triclinic RbCdIrBrCl<sub>5</sub> [P1]
functional: HSE
volume: 31.1 Å^3/atom

orthorhombic CrB<sub>4</sub> [Immm], [100] axis strained uniaxially by -1.6%
functional: GGA-PBEsol
volume: 7.2 Å^3/atom
experimental value: unstrained CrB4 (Immm): volume = 7.45 Å³/atom (diffraction)

trigonal SrMg<sub>2</sub>PAs [P3m1], constrained to the CaMg<sub>2</sub>PAs lattice
functional: WC
calculated minimum direct band gap: 2.125 eV

monoclinic Ge<sub>2</sub>BiAsSe<sub>5</sub> [Cm]
functional: r²SCAN
lowest ω<sub>opt</sub>(Γ) (< 0 if imaginary): -96.20 1/cm

PdCu [P4/mmm], on the lattice of AuCu
functional: GGA-PBEsol
N(E) within ~0.2 eV of E<sub>F</sub>: 0.699 states/eV per atom
mean Fermi velocity ⟨v<sub>F</sub>⟩: 4.562 10⁵ m/s

M-type YTaO<sub>4</sub>, [100] axis strained uniaxially by +2%
functional: HSE
calculated minimum direct band gap: 5.951 eV
strain energy per atom: 3.016 meV per atom
uniaxial stress (tension positive): 3.750 GPa
experimental value: unstrained YTaO4 (C2/c): optical gap = 5.0 eV (single crystal, absorption edge from Tauc plots of polarized transmittance)

tetragonal RhAl<sub>3</sub> [P4/nmm]
functional: PET-OMat-S (machine-learned potential)
remark: without LO-TO splitting
highest phonon wavenumber at q = 0 (without LO–TO splitting): 360 1/cm

tetragonal TlF [P4/nmm]
functional: HSE
calculated VBM–CBM gap: 3.60 eV